DFT results

[DFT (LDA)] WSTe (R3m, No. 160), at a pressure of 4.5 GPa: computed band gap = 0.31 eV
[DFT-HSE06] Sc3RuAg2 (P4/mmm, No. 123), lattice fixed to that of Sc3RuPt2: computed band gap = 0.00 eV
[DFT-PBEsol] Rb2NaInI4 (P2/m, No. 10) (remark: without LO-TO splitting): ω_max(Γ) = 115 cm^-1
[MACE-MPA-0 (machine-learned potential)] BaIrCoB2 (I-4m2, No. 119): V/N = 17.3 A^3/atom
[DFT (LDA)] Rb2O (dirubidium oxide) (P4_2/mnm, No. 136): V/N = 27.8 A^3/atom [experimental value: Rb2O (Fm-3m): volume 25.52 Å³/atom (diffraction)]
[Stillinger-Weber (force field)] Zn3S2Te (P3m1, No. 156): elastic stiffness constant C44 = 27.24 GPa, VRH Poisson's ratio = 0.344, speed of sound (longitudinal, polycrystalline) = 5.749 km/s, transverse elastic wave velocity in the polycrystal = 2.807 km/s, Debye temperature from elastic constants = 330.6 K
[DFT-PBEsol] Li2AgSbS4 (I-42m, No. 121), lattice fixed to that of Li2AgAsS4: total (electronic + ionic) dielectric constant = 9.1
[sX-LDA] Ta2MoAu (Fm-3m): V/N = 16.6 A^3/atom
[SevenNet-0 (machine-learned potential)] YInSSe (R3m, No. 160): softest optical mode frequency at q = 0 (negative if unstable) = 44.38 cm^-1
[SG4] ZrHf2C2 (Immm): DOS within ~0.2 eV of E_F = 0.447 states/eV per atom
[r2SCAN+D3(BJ)] CuSiSO2 (Pmc21), at 2 GPa: softest optical mode frequency at q = 0 (negative if unstable) = 68.42 cm^-1
[PET-MAD-S 1.6 (machine-learned potential)] BaSrCdF6 (Imm2, No. 44): V/N = 16.2 A^3/atom
[HSEsol] InAl3N2P2 (Cm, No. 8): V/N = 15.5 A^3/atom
[DFT-r2SCAN] ordered SrS0.25Se0.75 (Pmmm, No. 47): computed band gap = 2.69 eV
[DFT-r2SCAN] ordered InAs0.5Sb0.5 (Pmm2, No. 25): density = 5.573 g/cc, mean NN distance = 2.707 Å, a-axis lattice constant = 4.477 Å, unit-cell edge length b = 13.49 Å, lattice parameter c = 6.310 Å, ⟨d⟩ from the In site to its 4 NNs = 2.745 Å
[MACE-MPA-0 (machine-learned potential)] Li5Pd (P-62m, No. 189): V/N = 16.3 A^3/atom